Crystal & Symmetry & System & Method & Remark & Work function [eV] & experimental value \\
\hline
Hf2CO & R-3m, No. 166 & (10-10) surface plane, 3.7-Å-thick slab & r²SCAN & - & 3.87 & - \\
cubic zirconium carbide & - & (0 0 1) surface plane, 11.7-Å-thick slab & r²SCAN & - & 4.07 & ZrC (Fm-3m): work function 3.8 eV \\
orthorhombic Sr2Si & Pnma & (010) surface, 7.7 Å film & GGA-PBEsol & - & 2.75 & - \\
Al2Ni & Immm, No. 71 & (0 0 1) surface plane, 16.0-Å-thick slab & r²SCAN & - & 4.15 & - \\
Sn2InAu & - & (110) surface slab, approximately 7 Å thick, indexed in the ordered unit cell, with Ag on the outermost In sites & GGA-PBEsol & doubtful & 4.46 & - \\
SrSi2 (strontium disilicide) & P-3m1, No. 164 & (11-20) surface plane, 4.0-Å-thick slab & vdW-DF-cx & - & 3.46 & - \\
cubic palladium diselenide & - & (0 1 0) surface plane, 12.5-Å-thick slab & GGA-PBEsol & - & 5.06 & PdSe2 (puckered pentagonal layered, Pbca): work function 4.88 eV (film, 20 layers, Kelvin probe force microscopy) \\
NiRu & - & (101) surface slab, thickness ≈ 8 Å, indexed as {111} in the underlying cubic cell, Ag substituted for the outermost Ni & DFT-LDA & - & 4.96 & - \\